Simulation summary

Cs2TiF4Cl2 (C2/m); HSE06; computed min. direct gap 5.072 eV
Hg2CdSTe2 (Cm), lattice fixed to that of Hg2ZnSTe2; mBJ; computed min. direct gap 0.612 eV
Sc3In2Al2N7 (R-3m), +2% biaxial strain in (0001), no Poisson relaxation; PBE0; computed min. direct gap 3.125 eV; energy relative to the unstrained structure 14.58 meV atom⁻¹; average in-plane stress (σ_xx + σ_yy)/2 (tensile > 0) 10.42 GPa
InAl2N3 (Imm2), +1% biaxial strain in (010), no Poisson relaxation; vdW-DF-cx; computed min. direct gap 1.724 eV
GeSi5 (Imm2); GFN1-xTB (tight binding); computed min. direct gap 0.779 eV
Mg2Cd2S3Se (P3m1); evGW@r2SCAN; computed min. direct gap 3.045 eV
Al4NP2As (Pmm2), +0.5% [001] uniaxial strain; HISS+SOC; computed min. direct gap 1.833 eV
KZn2AlO4 (I-42m); LC-ωPBE; computed min. direct gap 9.363 eV
HP-Bi2O3 (P31c), +1.6% biaxial strain in the (0001) plane, other dimensions held; GW (G0W0 from r2SCAN); computed min. direct gap 2.484 eV; vs measured: unstrained Bi2O3 (β, tetragonal, P-421c): band gap = 2.58 eV
SrSnF6 (R-3); M06-2X; computed min. direct gap 11.53 eV
ilmenite CdSnO3 (R-3); r2SCAN+D3(BJ); computed min. direct gap 1.946 eV; vs measured: band gap = 3.07 eV (ilmenite)
PbCaF4 (I41/amd); r2SCANh; computed min. direct gap 6.165 eV
bct Si (I4/mmm), at 2 GPa; optB88-vdW; computed min. direct gap 0.424 eV; vs measured: Si (Fd-3m) at ambient pressure: smallest direct gap = 3.37 eV (0 K, at Gamma point)
tetragonal STO; DD-RSH-CAM; computed min. direct gap 4.436 eV; vs measured: band gap = 3.2 eV (single crystal, 4.2 K, spectroscopic ellipsometry)
GeSi2 (I41/amd), +2.4% isotropic strain within the (001) plane; TASK; computed min. direct gap 0.476 eV
wolframite-type indium niobate, at p = 4 GPa; HSE06; computed min. direct gap 5.097 eV
α-vanadium(V) oxide, -1.5% isotropic strain within the (100) plane; r2SCAN+D3(BJ); computed min. direct gap 2.306 eV; vs measured: unstrained V2O5 (Pmmn): smallest direct gap = 2.3 eV (powder, diffuse reflectance)
Mg6GeO8 (Fm-3m), -1.5% isotropic strain within the (001) plane; GGA-PBEsol; computed min. direct gap 4.348 eV
beta-InSe (P63/mmc), -0.5% uniaxial strain along [11-20]; LDA; computed min. direct gap 0.246 eV; vs measured: unstrained InSe (P63/mmc): band gap = 1.34 eV (12 K, photoluminescence)
Cu2ZnSnS4 (I-42m); AM05 (remark: doubtful: the gap is so narrow that the bands may be crossed or inverted); computed min. direct gap 0.088 eV
Si7Sn (I-42m); r2SCAN0; computed min. direct gap 1.893 eV
BaSb2Al2O7 (R32), +1.2% [11-20] uniaxial strain; TPSSh; computed min. direct gap 4.397 eV
Na2InBiI6 (R3); TASK; computed min. direct gap 2.504 eV
Ba2SrP2O6 (C2/m), lattice fixed to that of Ba2SrB2O6; GGA-PBEsol; computed min. direct gap 0.393 eV
RbPCl3F (P1), lattice fixed to that of RbAsCl3F; r²SCAN; computed min. direct gap 4.129 eV
KBiTe2 (R-3m); r²SCAN; computed min. direct gap 1.624 eV
RbHS (rubidium hydrogen sulfide) (I4mm); PBE0; computed min. direct gap 4.616 eV
Cu2ZnSnS2Se2 (Fmm2); r2SCAN+D3(BJ)-ATM; computed min. direct gap 0.171 eV
CsAgSnCl6 (P312); DSH; computed min. direct gap 6.041 eV
ScAlN2 (P2/m); HISS; computed min. direct gap 2.548 eV
4H-zinc sulphide (P63mc), +1% [11-20] uniaxial strain; MVS; computed min. direct gap 3.364 eV; vs measured: unstrained ZnS (4H, P63mc): band gap = 3.85 eV
MgSnZn3O5 (Imm2); HISS (remark: doubtful); computed min. direct gap 1.135 eV